Computed values

Ga$_{2}$Ir$_{5}$Hf (P4/mmm) by r²SCAN → computed E$_{g}$ 0.00 eV
PdK$_{2}$S (P6$_{3}$/mmc) by r²SCAN → computed E$_{g}$ 0.75 eV
BaZr2Ir3Al3 (P4/nmm) by r²SCAN → computed E$_{g}$ 0.00 eV
TaCu$_{2}$AgS$_{4}$ (P-42m) by HSE06 → computed E$_{g}$ 2.79 eV
InNaTe$_{2}$ (Ibam) by r2SCAN+rVV10 → computed E$_{g}$ 1.02 eV
DyKSiO$_{4}$ (Pnma) by DD-RSH-CAM (remark: 4f levels left out) → computed E$_{g}$ 8.06 eV
Lu$_{2}$BaTe$_{4}$ (Pnma) by HSE06 → computed E$_{g}$ 1.40 eV
Sr$_{4}$BaO$_{5}$ (C2/m) by HSE06 → computed E$_{g}$ 4.39 eV
PdRb$_{2}$GeO$_{4}$ (P4$_{2}$/n) by HSE06 → computed E$_{g}$ 1.86 eV
Ta$_{2}$Sr$_{2}$Rb$_{3}$Cs$_{2}$O$_{8}$F$_{3}$ (P-1) by HSE06 → computed E$_{g}$ 5.03 eV
hexagonal molybdenum ditelluride by HSE06 → computed E$_{g}$ 1.36 eV [observed: band gap 0.83 eV (2H hexagonal)]
Hg3ZnBeSe5 (No. 1) by G0W0 with spin-orbit coupling → computed E$_{g}$ 1.08 eV
Sn$_{2}$Zr$_{2}$Y$_{3}$Ge (Cmcm) by r²SCAN → computed E$_{g}$ 0.00 eV
KSi$_{2}$Se$_{4}$ (C2/m) by HSE06 → computed E$_{g}$ 2.71 eV
olivine-type SnCa$_{2}$S$_{4}$ by GW (G0W0@r2SCAN) → computed E$_{g}$ 4.18 eV [observed: SnCa2S4 (orthorhombic): band gap 2.32 eV]
TcHg$_{7}$Mg$_{7}$LiSe$_{8}$S$_{8}$ (Pm) by HSE06 → computed E$_{g}$ 0.94 eV
MgV2O6 (C2/m) by HSE06 → computed E$_{g}$ 4.26 eV
NaSb4I12Br7Cl24 (P1) by HSE06 → computed E$_{g}$ 1.18 eV
GaBe$_{2}$PN$_{4}$ (Pc) by HSE06 → computed E$_{g}$ 6.53 eV
Hf$_{3}$MgN$_{4}$ (Pm-3m) by HSE06 → computed E$_{g}$ 0.00 eV
zinc metaarsenite (Pnma) by HSE06 → computed E$_{g}$ 3.98 eV
MgScTi2CN3 (#160) by r²SCAN → computed E$_{g}$ 0.00 eV
Li4Ho3ScTe8 (R-3m) by r2SCAN+rVV10 (remark: 4f levels left out) → computed E$_{g}$ 1.00 eV
HgTe$_{2}$ (P3$_{2}$21) by HSE06 → computed E$_{g}$ 1.39 eV
HfTe$_{3}$O$_{8}$ (Ia-3) by HSE06 → computed E$_{g}$ 5.31 eV
RbTmHfSe4 (P-1) by r2SCAN+rVV10 (remark: 4f levels left out) → computed E$_{g}$ 1.74 eV
BaGeSiO$_{5}$ (P2$_{1}$2$_{1}$2$_{1}$) by HSE06 → computed E$_{g}$ 5.63 eV
Ga$_{7}$AgGd$_{8}$O$_{24}$ (P-1) by HSE06 → computed E$_{g}$ 1.52 eV
ZnMg$_{2}$O$_{3}$ (Pnma) by HSEsol → computed E$_{g}$ 4.48 eV
NiCu35Ge4 (Pmm2) by GGA-PBEsol → computed E$_{g}$ 0.00 eV
Th$_{5}$LaCs$_{2}$O$_{11}$N (Pm) by HSE06 → computed E$_{g}$ 3.14 eV
Al$_{6}$ZnAu$_{3}$Pd$_{6}$Ni$_{2}$ (Cm) by r²SCAN → computed E$_{g}$ 0.00 eV